DFT results

* ZrWSe₄ (R3m), 1 + 1 superlattice: r2SCAN+rVV10 calculated density 7.180 g/cc, ⟨d_NN⟩ 2.615 Å, a-axis lattice constant 3.491 Å, unit-cell edge length c 38.85 Å, average nearest-neighbor distance around Zr (CN = 6) 2.658 Å, average nearest-neighbor distance around W (CN = 6) 2.573 Å
* AgCuAl2Se2Te2 (C2): HSE06 atomic volume 26 Å3/atom
* Ga₃P₂As (I4̄m2): r²SCAN (remark: doubtful) electron effective mass m* 0.31 m_e
* Zr₄Ni (I4/m): r²SCAN calculated density 6.917 g/cc, ⟨d_NN⟩ 2.791 Å, a-axis lattice constant 7.886 Å, unit-cell edge length c 3.271 Å
* Ti4MoCo3 (P4/mmm): GGA-PBEsol average DOS within approximately ±0.4 eV of the Fermi level 1.005 states/eV per atom
* Mo3WTe4Se4 (Pm): rev-vdW-DF2 m_h* (harmonic average over directions) 1.299 m_e
* NbRuO₄ (Pmn2₁), 2 + 2 superlattice: SCAN+rVV10 average DOS within approximately ±0.4 eV of the Fermi level 0.366 states/eV per atom
* Pb4Cd2Se3S3 (Pmmm), 1 + 1 superlattice: GGA-PBEsol atomic volume 25 Å3/atom
* Sn2SeS (P-1), 4 + 4 superlattice: evGW0@r2SCAN calculated band gap 0.6 eV
* LaFeGe (P4/nmm): HSE06 B_0 58 GPa
* MgLa2C2 (I4/mmm): r²SCAN calculated density 5.019 g/cc, ⟨d_NN⟩ 2.294 Å, a-axis lattice constant 3.961 Å, unit-cell edge length c 13.75 Å, average nearest-neighbor distance around C (CN = 6) 2.646 Å
* NaCaCl₃ (R3c): HSE06 calculated density 2.099 g/cc, ⟨d_NN⟩ 2.743 Å, a-axis lattice constant 7.011 Å, unit-cell edge length c 18.89 Å, average nearest-neighbor distance around Na (CN = 6) 2.846 Å
* TaNi3Ga2 (P4/mmm): PET-OMat-S (machine-learned potential) formation energy per atom -0.3 eV/atom
* SrAgAu₄ (P6̄m2): r²SCAN calculated density 12.77 g/cc, ⟨d_NN⟩ 2.892 Å, a-axis lattice constant 5.630 Å, unit-cell edge length c 4.660 Å, average nearest-neighbor distance around Ag (CN = 6) 2.838 Å
* CoPt₂NiAl₄ (Pmmm): GGA-PBEsol average DOS within approximately ±0.4 eV of the Fermi level 0.458 states/eV per atom, spin polarisation of the electronic states near the Fermi level -8.44 %, highest spin magnetic moment among all atomic sites 0.647 μB, G_Hill 47.79 GPa, Young's modulus (Voigt–Reuss–Hill average) 132.2 GPa, polycrystalline Poisson's ratio ν (Hill average) 0.383
* zirconium dioxide (P4₂/nmc): HSE06 calculated density 6.112 g/cc, ⟨d_NN⟩ 2.069 Å, a-axis lattice constant 3.588 Å, unit-cell edge length c 5.200 Å, average nearest-neighbor distance around Zr (CN = 7) 2.204 Å [experimental value: density 6.1 g/cm³ (tetragonal, high-temperature form), a = 3.599, c = 5.159 Å (powder X-ray diffraction)]
* MoSi2-type Ti₂Zn: LDA (remark: doubtful: it includes the strain energy of another functional's geometry) formation energy per atom -0.1 eV/atom
* Cd₂C₃ (C2/m): M11-L median optical transition energy 4.356 eV
* LiPdAu (P4̄m2), 2 + 2 superlattice: GGA-PBEsol average DOS within approximately ±0.4 eV of the Fermi level 0.413 states/eV per atom
* ScHBr₂ (P6₃/mmc): rev-vdW-DF2 atomic volume 19 Å3/atom
* MnVFeSi (Pmm2), 2 + 2 superlattice: rMS-RPBEl average DOS within approximately ±0.4 eV of the Fermi level 0.808 states/eV per atom, spin polarisation of the electronic states near the Fermi level -15.67 %, highest spin magnetic moment among all atomic sites 2.358 μB
* HfMn2AsP (Pmmn), 2 + 2 superlattice: r²SCAN atomic volume 14 Å3/atom
* LuScH₂Br₄ (P3̄m1), 2 + 2 superlattice: vdW-DF-C09 electron effective mass m* 3.45 m_e
* YScTi₄Co₂ (P1̄), 2 + 2 superlattice: r²SCAN formation energy per atom -0.1 eV/atom
* CaSb₂O₄ (C2/m): HSE06+BSE binding energy E_bind of the lowest momentum-direct exciton 0.490 eV, 589 nm reflectivity 17.18 %, refractive index at a wavelength of 589 nm 2.416
* YCu2Ni2In (Imm2), 1 + 1 superlattice: PET-OMat-S (machine-learned potential) formation energy per atom -0.3 eV/atom
* Sr₃MgSe₄ (P4/mmm): PET-MAD-S 1.6 (machine-learned potential) formation energy per atom -2.1 eV/atom
* Hf₈VMo (P2/m), 1 + 1 superlattice: MACE-MPA-0 (machine-learned potential) formation energy per atom 0.1 eV/atom
* ordered Zr₀.₅Ti₀.₅TaCo (Cmme), 2 + 2 superlattice: r²SCAN average nearest-neighbor distance around Ti (CN = 15) 2.959 Å
* Ti₄Fe₃Ir (P4/mmm): PET-OMat-S (machine-learned potential) elastic stiffness c44 75.10 GPa, polycrystalline Poisson's ratio ν (Hill average) 0.325, longitudinal sound velocity v_l (polycrystalline) 5.773 km s⁻¹, v_t (polycrystal) 2.939 km s⁻¹, Debye temperature from elastic wave velocities 412.0 K
* InSnCu2 (P-3m1), 2 + 2 superlattice: GGA-PBEsol average DOS within approximately ±0.4 eV of the Fermi level 0.345 states/eV per atom
* ordered Si₀.₅Ge₀.₅S₂ (P3̄m1), 1 + 1 superlattice: PET-OMAD-S+D3(BJ) (machine-learned potential) elastic stiffness c44 14.80 GPa, polycrystalline Poisson's ratio ν (Hill average) 0.246